crystal	space group	case	method	volume per atom [Å3/atom]	observed
AgH4MoNS4	I-4	-	rVV10	17	-
InHCl	I4/mmm	at 2 GPa	PET-OMAD-S (machine-learned potential)	20	-
Ir3Hf	Pm-3m	-	PET-OMAD-S (machine-learned potential)	15	volume 15.23 Å³/atom (diffraction)
MnNb2	I4/mmm	-	r2SCAN+rVV10	15	-
Mg2C3	C2/m	uniaxial [001] strain of +3.6%	LDA	11	-
LaAuSn	P63mc	+2% biaxial strain in the (0001) plane	vdW-DF	29	-
Al2Zn2Ca	P4/nmm	-	GGA-PBEsol	19	-
Al3RhIr2Zr3	P-62m	-	LDA	17	-
K2TaNbO6	Imm2	-	r²SCAN	13	-
Zn4Mg3O7	R3m	under biaxial strain of +2% in the (0001) plane	GGA-PBEsol	12	-
Al2CdSiN4	I-42m	at 10 GPa	GGA-PBEsol	11	-
IrZrGe	P-62m	-	r²SCAN	17	-
rhombohedral Al4C3	R-3m	uniaxial [1-100] strain of -1%	GGA-PBEsol	11	unstrained Al4C3 (R-3m): volume 11.42 Å³/atom (diffraction)
Na3ClF2	P-3m1	-	GGA-PBEsol	15	-
Ga2Al2N3P	Cm	-	r2SCAN+D3(BJ)-ATM	13	-
TiMg2O4	C2/m	-	HSE	12	-